compound, symmetry, system, method, calculated E_g [eV], experimental value
Cu2AlGaSe4, I-4, -, DFT-r2SCAN, 1.0, "CuAl0.5Ga0.5Se2 (alloy): band gap = 2.21 eV (single crystal, 10 K, from A exciton series, wavelength-modulated reflectivity)"
BeGeLiNaSe4, #82, +1% strain applied along the [001] axis, DFT (LDA), 1.9, -
AlIn3NSb3, #156, -, DFT-PBEsol, 0.0, -
RhNi, I41/amd, -, r2SCAN+rVV10, 0.0, -
MoTlF6, R-3, -, DFT-PBEsol, 0.0, -
CdPbSTe, #160, ε_biax = +3% in the (0001) plane, DFT-HSE06, 0.7, -
AuNi2, #164, keeping the Rh2Au lattice, DFT-r2SCAN, 0.0, -
Br3CaIn, #160, -, QSGW, 6.3, -
C5FeO5, C2/c, at 6 GPa, HSE06+D3, 4.7, -
Rb2Zn3Cd5P2As4, Fmm2, on the lattice of Cs2Zn3Cd5P2As4, DFT-HSE06, 0.9, -
Fe3PtZr8, #21, -, DFT-PBEsol, 0.0, -
Al2Cs2SSe3, #6, -, TPSSh, 4.0, -
PbS2Sn, #123, -, revTPSS, 0.0, PbS2Sn (Pnma): optical gap = 1.05 eV
TiHf2S3Se3, R3, -, AM05, 0.2, -
HgMg4SeTe4, #8, under an applied pressure of 4.5 GPa, B1WC, 2.4, -
GaLa2O6Sc, #12, keeping the La2ScAlO6 lattice, DFT-HSE06, 5.6, -
C2ErFe, #38, -, LDA+U, 0.0, -
SrAu2B2, Fddd, -, DFT (LDA), 0.0, -
AlNO8Sc4Si, #14, keeping the Y4AlSiNO8 lattice, DFT-PBEsol, 3.5, -
C2H8CdI2N4S2, P21/c, -, HSE06+D3, 4.4, optical gap = 3.83 eV (ultraviolet cut-off of the transmission spectrum)
HfNO2Sc, #24, ε_biax = -1% in the (001) plane, sX-LDA, 3.2, -
Co6PtGe4, P3m1, +3% biaxial strain in the (0001) plane, DFT-HSE06, 0.0, -
ordered Hg0.6Zn0.4S, #8, keeping the Hg3Zn2Se5 lattice, EV93, 0.5, -
Rh4NiCu5, P3m1, +1% biaxial strain in the (0001) plane, DFT-r2SCAN, 0.0, -